Compound, Space group, Case, Functional, Remark, Highest Γ-point phonon frequency [cm⁻¹], expt.
cubic perovskite PbSnO3, Pm-3m, -, BLYP, without LO-TO splitting, 588, -
B1 titanium carbide, -, +1% (111) biaxial strain, MEAM (force field), without LO-TO splitting, 697, -
NaAgO, F-43m, -, PBE, without LO-TO splitting, 224, -
tetragonal WSi2 (tungsten disilicide), No. 123, -, RPBE, without LO-TO splitting, 481, "WSi2 (I4/mmm): highest zone-centre phonon = 450 cm⁻¹ (film, Raman scattering)"
tetragonal ordered Sc0.5Al0.5N, No. 123, uniaxially strained by -2% along [100], PET-OMat-S (machine-learned potential), without LO-TO splitting, 626, -
VFe2Al, Fm-3m, -2% biaxial strain in the (110) plane, WC, without LO-TO splitting, 422, -
CuPt-ordered In0.5Ga0.5Sb, No. 160, "ε_biax = +1.5% in the (0001) plane, all other strains zero", r²SCAN, without LO-TO splitting, 202, -
tetragonal KMgP, No. 129, -, PBEsol+D3(BJ), without LO-TO splitting, 363, -
hexagonal B2NP, No. 187, -, rev-vdW-DF2, without LO-TO splitting, 1335, -
ReO3-type tungsten trioxide, -, +1% (001) biaxial strain, PBEsol, without LO-TO splitting, 579, -
KNaBr3, R-3c, -, PET-OMat-S (machine-learned potential), without LO-TO splitting, 180, -
CdMgSSe, R3m, -, PBEsol, without LO-TO splitting, 309, -
trigonal Sr3CaNb2O9, No. 164, -, MACE-MPA-0+D3(BJ) (machine-learned potential), without LO-TO splitting, 846, -
cubic gallium arsenide, -, -, SCAN, without LO-TO splitting, 263, highest zone-centre phonon = 268.2 cm⁻¹ (far-infrared ellipsometry)
CaMgAgN, F-43m, -, PBEsol, without LO-TO splitting, 232, -
rhombohedral InScZnO4, No. 160, -, MACE-MPA-0 (machine-learned potential), without LO-TO splitting, 561, -
tetragonal NaLiHgTe2, No. 115, -, AM05, without LO-TO splitting, 285, -
cubic GeSnO3, No. 221, -, PBE, without LO-TO splitting, 688, -
ε-cobalt monosilicide, -, +0.5% (111) biaxial strain, GFN1-xTB (tight binding), without LO-TO splitting, 410, "unstrained CoSi (B20 cubic, P213): highest zone-centre phonon = 423.4 cm⁻¹ (single crystal, 40 K, inelastic neutron scattering)"
3C-silicon carbide, No. 216, uniaxially strained by +1.2% along [001], RPBE, without LO-TO splitting, 764, "unstrained SiC (3C (zinc blende), F-43m): highest zone-centre phonon = 797.5 cm⁻¹ (292 K, FTIR reflectance)"
YGa4AlN6, P3m1, -, PET-OMAD-S (machine-learned potential), without LO-TO splitting, 745, -
monoclinic ordered Cd0.5Hg0.5Cl2, No. 12, -, PET-MAD-S 1.6+D3(BJ) (machine-learned potential), without LO-TO splitting, 231, -
NbZr4N5, Immm, -, SevenNet-0 (machine-learned potential), without LO-TO splitting, 446, -
rhombohedral ZnGeN2 (zinc germanium nitride), No. 160, +0.75% shear deformation between [11-20] and [1-100], SevenNet-l3i5 (machine-learned potential), without LO-TO splitting, 755, "unstrained ZnGeN2 (Pna21): highest zone-centre phonon = 785.9 cm⁻¹ (single crystal, polarized micro-Raman)"
H2FeO2, -, "2D sheet, biaxially strained in plane by -0.5%", LDA, without LO-TO splitting, 3571, -
monoclinic CoPtNi2Si4, No. 6, -, PET-OMat-S (machine-learned potential), without LO-TO splitting, 436, -
trigonal La2BiAl3O9, No. 164, -, PBE, without LO-TO splitting, 755, -
monoclinic NiRu3Al3, No. 8, -, PET-OMat-S (machine-learned potential), without LO-TO splitting, 380, -
trigonal ordered Si0.5Ge0.5, No. 156, -, Tersoff (force field), without LO-TO splitting, 503, "Si0.5Ge0.5 (diamond-type random alloy, Fd-3m): highest zone-centre phonon = 490 cm⁻¹ (film, 300 K, Raman scattering)"
tetragonal Ca2LaCP, No. 99, -, PET-OMAD-S (machine-learned potential), without LO-TO splitting, 483, -
WSSe, P-3m1, +1.2% uniaxial strain along [1-100], PBE+D3(BJ), without LO-TO splitting, 420, "WSSe (Janus 2H-type monolayer, P3m1): highest zone-centre phonon = 420 cm⁻¹ (monolayer, 298 K, Raman)"
tetragonal SrMnPb2, No. 139, -, MACE-MPA-0 (machine-learned potential), not the ground state; without LO-TO splitting, 151, -